Calculated properties

We ran r²SCAN on a (110)-oriented CaF2-type CoSi$_{2}$ surface (NM calculation) and found that its electron work function is 5.00 eV. Experiment gives CoSi2 (Fm-3m) a work function of 4.4 eV (approximate mid-value of reported values).

When chalcopyrite AgInTe$_{2}$ (temperature: 900, bands: hse06, carriers: holes, doping: 19) is calculated with perturbation theory (r2SCAN), the optical dielectric constant (AMSET input) is 9.7.

When LiAlC (F-43m, #216) is calculated with r²SCAN, the magnetic moment is 0.00 μ_B/atom.

We ran r2SCAN+U on MnFe2O5 (Pnnm) and found that its E$_{f}$ is -1.65 eV per atom.

We ran PBEsol on FeNiBe2 (P4/mmm) and found that its phonon-limited electrical resistivity at room temperature in the lowest-resistivity direction is 9.45 μΩ·cm, its mean spin polarization of the phonon-limited electrical conductivity is 67 %, its magnitude of the average transport spin polarization (electron–phonon scattering only) is 67 % and its largest phonon-limited transport spin polarisation along any direction is 71 %.

We ran r²SCAN on HgZnAsCl (Pna2$_{1}$, #33) and found that its shear modulus G is 9 GPa and its tensile modulus is 20 GPa.

We ran r²SCAN on CdIn$_{2}$GeN$_{4}$ (Pc, #7) and found that its shear modulus G is 63 GPa and its tensile modulus is 166 GPa.

When GdScWO$_{6}$ (Pna2$_{1}$, #33) is calculated with r²SCAN, the B$_{0}$ is 164 GPa.

We ran Boltzmann equation in PET-MAD, on a structure that the potential relaxed and DFT didn't, with In's mass set to 27 on In$_{2}$Si$_{2}$O$_{7}$ (Fd-3m, #227) (temperature: 300, mass of: In, mass: 27.0) and found that its MLIP-BTE ⟨κ$_{l}$⟩ at room temperature with one element assigned a different mass is 5.12 W/m-K, its lattice thermal conductivity along the most conductive direction at room temperature from the Boltzmann transport equation (machine-learned potential, atomic mass of one element changed) is 5.12 W/m-K, its smallest eigenvalue of κ$_{lat}$ (MLIP, phonon BTE, T = 300 K, one element's mass altered) is 5.12 W/m-K, its ratio of maximum to minimum directional lattice thermal conductivity at room temperature from the Boltzmann transport equation with a machine learning potential and a modified atomic mass for one element is 1.00, its average κ$_{L}$ at room temperature without isotope scattering (MLIP, BTE, one element's mass altered) is 5.13 W/m-K and its average phonon linewidth-to-frequency ratio at room temperature from the Boltzmann transport equation using a machine-learned potential with the mass of one element altered is 3.63 %.

We ran r2SCAN+rVV10 on LiBSe2 (I-42d) and found that its E$_{f}$ is -0.67 eV per atom.

We ran HSE06+D3 on SbSiTe3 (P-31c) and found that its calculated min. direct gap is 0.71 eV, its ρ$_{calc}$ is 5.93 g/cc and its decomposition energy (negative if stable) is -23 meV/atom. In the lab, SbSiTe3 (R-3) shows a band gap of 0.6 eV (powder, optical absorption edge).

We ran r2SCAN+rVV10 on InMoS$_{2}$ (R-3m, #166) and found that its B$_{0}$ is 51 GPa.

When delta-WN (NM calculation) is calculated with r²SCAN, the ρ$_{calc}$ is 16.13 g/cc, the cohesive energy E$_{c}$ is 6.53 eV per atom and the total density of states (TDOS) at E$_{F}$ is 0.492 per eV per atom. As measured, WN (hexagonal, P-6m2) has a density of 15940 kg/m³.

We ran r2SCAN+U on CuMgF$_{4}$ (C2/m, #12) and found that its E$_{f}$ is -2.86 eV per atom.

When TlAlTe$_{2}$ (I4/mcm, #140) is calculated with r²SCAN, the ρ$_{calc}$ is 6.31 g/cc, the decomposition energy (negative if stable) is -79 meV/atom and the cohesive energy E$_{c}$ is 3.12 eV per atom.

We ran r²SCAN on Li$_{3}$Mn$_{4}$Co$_{5}$Sb$_{4}$ (P-43m, #215) and found that its shear modulus G is 64 GPa and its tensile modulus is 160 GPa.

We ran r²SCAN on K2CuVSe2S2 (Fdd2) and found that its magnetic moment is 0.00 μ_B/atom.

We ran the Boltzmann equation for a metal (on r2SCAN's electron-phonon coupling, with PBEsol's spin-orbit correction) on HfAl$_{2}$ (Fd-3m, #227) (spin-orbit: if heavy) and found that its phonon-limited electrical resistivity at room temperature is 31.15 μΩ·cm, its r2SCAN electron-phonon resistivity at room temperature in the lowest-resistivity direction, including any SOC correction is 31.15 μΩ·cm, its r2SCAN electrical resistivity anisotropy ratio (max/min, including any SOC correction) is 1.00, its r2SCAN electron mean free path at room temperature, including any spin-orbit correction is 33.4 nm, its electron Drude lifetime τ$_{D}$ at room temperature from r2SCAN, with spin–orbit correction if any is 52.6 fs and its r2SCAN square-wire resistivity ρ (w = 8 nm, T = 300 K, any SOC correction included) is 113.1 μΩ·cm.

When Ti$_{6}$Ni$_{17}$Si$_{7}$ (Fm-3m, #225) is calculated with r²SCAN, the E$_{f}$ is -0.69 eV per atom.

When MgNi$_{2}$Pb (Fm-3m, #225) is calculated with a learned potential, at 300 K with vibrations, on a structure that the potential relaxed and DFT didn't, the finite-temperature volume V at room temperature (MLIP, vibrations included) is 15.31 Å³ per atom.

We ran r²SCAN on MgTi$_{4}$N$_{4}$ (I4/mmm, #139) (spin-orbit: if heavy) and found that its r2SCAN electron-phonon resistivity at room temperature in the lowest-resistivity direction, including any SOC correction is 19.68 μΩ·cm, its r2SCAN electrical resistivity anisotropy ratio (max/min, including any SOC correction) is 6.12, its electrical resistivity due to phonon scattering at 77 K in the Ziman approximation, using r2SCAN with any correction for spin-orbit interaction is 1.97 μΩ·cm, its temperature coefficient of the phonon-limited resistivity at room temperature (r2SCAN, with any spin-orbit correction) is 0.439 % per K, its electron Drude lifetime τ$_{D}$ at room temperature from r2SCAN, with spin–orbit correction if any is 5.6 fs and its r2SCAN plasma energy including any spin-orbit correction is 5.64 eV.

When Sc3Al4Se (P4/mmm) is calculated with r²SCAN, the ρ$_{calc}$ is 3.46 g/cc, the decomposition energy (negative if stable) is 83 meV/atom, the cohesive energy E$_{c}$ is 4.40 eV per atom and the total density of states (TDOS) at E$_{F}$ is 0.39 per eV per atom.

When Mg$_{7}$Ge$_{2}$Bi$_{2}$ (P-4m2, #115) (temperature: 300) is calculated with Boltzmann equation in PET-MAD, on a structure that the potential relaxed and DFT didn't, the direction-averaged lattice thermal conductivity at room temperature from the phonon BTE with a machine-learning interatomic potential is 1.43 W/m-K, the lattice contribution to the thermal conductivity at room temperature, maximum over all directions (Boltzmann transport, machine-learnt potential) is 1.60 W/m-K, the lowest directional lattice thermal conductivity at room temperature from the Boltzmann transport equation with a machine-learning interatomic potential is 1.09 W/m-K, the max-to-min anisotropy ratio of the phonon thermal conductivity at room temperature from BTE calculations with a machine-learned force field is 1.46, the orientation-averaged phonon thermal conductivity at room temperature excluding phonon-isotope scattering (BTE with MLIP force constants) is 1.44 W/m-K and the phonon ⟨Γ/ω⟩ at room temperature (MLIP, BTE) is 2.30 %.

When V$_{2}$Mo$_{2}$O$_{11}$ (R-3m, #166) is calculated with r2SCAN+rVV10, the cell volume per atom is 13.7 Å³ per atom.